Ca [Im-3m, no. 229]
functional: r²SCAN+rVV10
calculated band-gap energy: 0.00 eV
observed: Ca (Fm-3m): band gap 0 eV (a metal, no gap)

Hf2Co3Ni4 [C2/m]
functional: r2SCAN
maximum local magnetic moment: 1.63 Bohr magnetons
saturation magnetisation μ_0M_s: 0.00 T
unsigned degree of spin polarisation at EF: 0.00 %
FM stabilisation energy against the most favourable competing order: -9 meV per magnetic atom

gallium phosphide GaP, atoms: as cut
functional: G0W0@r²SCAN
calculated Eg (G0W0): 2.40 eV
observed: band gap 2.3 eV (p-type)

titanium gallium nitride Ti₄GaN₂ [Cmcm, no. 63]
functional: r2SCAN
ρ: 5.56 g/cm^3
decomposition energy (negative if stable): 31 meV per atom
cohesive energy (E_coh): 5.82 eV per atom
DOS(EF): 0.43 per eV per atom

CrSiTe₃ [R-3, no. 148], scheme: MBD-FI, parts: layers
functional: HSE06 without dispersion (on r²SCAN+rVV10's structures)
E_exf (HSE06, no dispersion): -0.9 meV Å⁻²

Ag4CuBr5 [R3m]
functional: r²SCAN+rVV10
ρ: 5.38 g/cm^3
decomposition energy (negative if stable): 81 meV per atom
cohesive energy (E_coh): 2.76 eV per atom

La8Ir24Ga15Al [Cmm2], (111) surface
functional: r2SCAN
specific surface energy: 1.72 J m-2

thallium vanadium oxide Tl₃VO₄ [Imm2, no. 44]
functional: HSE06
calculated minimum vertical gap between the valence and conduction bands: 3.58 eV
bandgap calculated with spin–orbit coupling (SOC): 3.22 eV

Bi₄Ge₅IrO₁₈ [Pm, no. 6]
functional: r2SCAN
remark: the magnetic order is undecided
total magnetic moment per atom: 0.04 μ_B/atom

Ce3Pt3Sb4 [I-43d]
functional: r²SCAN+rVV10
total magnetic moment per atom: 0.00 μ_B/atom

TaOs₃ intermetallic [Pm-3m, no. 221]
functional: r2SCAN
shear modulus of elasticity: 183 GPa
E-modulus: 468 GPa

Ta₆MnAl₆ intermetallic [R-3m, no. 166], (11-20)-oriented surface
functional: r2SCAN
specific surface energy: 2.30 J m-2